Within DFT-PBE, Ni3Ta3B2P [P-6] is found to have a volume of 11.8 Å3/atom.

VCaSiO5 [Cc] was studied in r²SCAN+U, where its volume equals 11.3 Å3/atom.

PbBa3S [R-3] was studied in DFT-PBE, where its volume equals 46.4 Å3/atom.

NiMnTe2O6 [P21/c] was studied in r²SCAN+U, where its volume equals 12.5 Å3/atom.

Al4PtNi [R-3m] was studied in DFT-r2SCAN, where its volume equals 16.0 Å3/atom.

GaBeAsTe [P1] was studied in DFT-r2SCAN, where its volume equals 22.7 Å3/atom.

HgNa4Sb2 [R-3m] was studied in r²SCAN+rVV10, where its volume equals 33.0 Å3/atom.

WBi2O6 [Fmm2] was studied in DFT-r2SCAN, where its volume equals 14.0 Å3/atom. When WBi2O6 (Pca21) is measured, the volume is 13.53 Å³/atom (296 K, diffraction).

LaSbTe [Pnma] was studied in r²SCAN+rVV10, where its volume equals 31.4 Å3/atom.

In2SiBr6 [Fm-3m] was studied in optB86b-vdW, where its volume equals 28.5 Å3/atom.

Al13Os4 [C2/m] was studied in DFT-r2SCAN, where its volume equals 15.3 Å3/atom.

NiNaO2 [C2/c] was studied in r²SCAN+U, where its volume equals 9.8 Å3/atom. Experimentally, NiNaO2 (C2/m) has a volume of 9.98 Å³/atom (diffraction).